- (10-10) wurtzite ZnSe surface, 10.4 Å thick: LDA E<sub>vac</sub> − E<sub>VBM</sub> 5.85 eV [experiment: ZnSe (F-43m): ionisation energy = 6.76 eV]
- TeSe (C2): GGA-PBEsol a-axis lattice constant 13.26 angstrom, length of lattice vector b 4.143 angstrom, c-axis length 7.208 angstrom, ρ 6.192 g/cm3, mean NN distance 2.665 angstrom, lattice angle β of the conventional cell 122.9 °
- (100) MnFeCo surface (Fmm2, #42), 4.1 Å thick: GGA-PBEsol (remark: doubtful) specific surface energy 2.75 J m⁻²
- MoSeTe (P6<sub>3</sub>mc, #186), atomically thin sheet, 1-layer slab: HSEsol (remark: doubtful) E<sub>vac</sub> − E<sub>VBM</sub> 5.23 eV
- ordered NiGe<sub>0.25</sub>Si<sub>0.75</sub> (Pm, #6): r²SCAN density of electronic states g(E) within roughly 0.4 eV on either side of the Fermi level 0.284 states/eV per atom
- BaCdPF (P4/nmm, #129): GGA-PBE theoretical widest DOS gap near the Fermi level E<sub>F</sub> 1.155 eV, theoretical energy separation between the highest filled and lowest empty states 1.155 eV
- ordered HfSn<sub>0.5</sub>Si<sub>0.5</sub>O<sub>4</sub> (I-4m2, #119), neutral Sn on the Hf site (8-fold site), 24 atoms per supercell, pure elements as reference: PW91 (remark: doubtful: it includes the strain energy of another functional's geometry) ΔE<sub>f</sub> 6.50 eV
- ordered Hf<sub>0.25</sub>Zr<sub>0.25</sub>Ti<sub>0.5</sub>O<sub>2</sub> (Pmm2, #25), In on the Ti site (site 1 of 2), 1 in every 4 substituted: GGA-PBE M<sub>tot</sub> per cell 1 μB, highest spin moment of any atom 0.451 μB
- HfZrTi<sub>4</sub>N<sub>6</sub> (C2/m, #12), neutral N vacancy defect (next to 1 Hf, 3 Ti and 2 Zr), 24 atoms per supercell, pure elements as reference: r²SCAN ΔE<sub>f</sub> 3.20 eV
- AlGa3N4 (P-43m): GGA-PBEsol (remark: doubtful: it includes the strain energy of another functional's geometry) mixing energy relative to GaN and AlN in the F-43m structure 2.511 meV per atom
- (010) ordered Zr<sub>0.5</sub>Ti<sub>0.5</sub>Si<sub>2</sub> surface (Pmmn, #59), 7.2 Å thick: LDA specific surface energy 1.87 J m⁻²
- (110) RuRhAl<sub>2</sub> surface (P4/mmm, #123), 8.4 Å thick: PW91 (remark: doubtful: it includes the strain energy of another functional's geometry) specific surface energy 2.11 J m⁻²
- ordered Si<sub>2.5</sub>Ge<sub>0.5</sub>N<sub>4</sub> (Pm, #6), C on the N site (site 8 of 8), 6.25% C-doped: GGA-PBEsol M<sub>tot</sub> per cell 1 μB, highest spin moment of any atom 0.222 μB
- MnFe2Co2 (C2/m): MEAM (force field) bulk modulus 190 GPa
- corundum V<sub>2</sub>O<sub>3</sub> (R-3c, #167): SevenNet-l3i5 (machine-learned potential) (remark: doubtful: it relaxed to a cell whose proportions differ from the given one's by over 8%) volume 10.7 Å³/atom [experiment: volume = 9.88 Å³/atom (diffraction)]
- (110) Mg<sub>2</sub>SnZnO<sub>4</sub> surface (I4mm, #107), 10.9 Å thick: GGA-PBE (remark: doubtful: it includes the strain energy of another functional's geometry) specific surface energy 0.24 J m⁻²